Computed values

## Nb2RuCu [Fm-3m]
DFT-r2SCAN results
volume: 15.5 Å^3/atom

## NbHfAl [Imma]
PET-OMat-S (machine-learned potential) results
remark: doubtful: it relaxed to a cell whose proportions differ from the given one's by over 8%
volume: 19.4 Å^3/atom

## yttrium scandate [Imma]
DFT-r2SCAN results
volume: 12.5 Å^3/atom

## K3OI [P4/mmm]
DFT-r2SCAN results
volume: 29.8 Å^3/atom
measured: K3OI (Pm-3m): volume 29.49 Å³/atom (diffraction)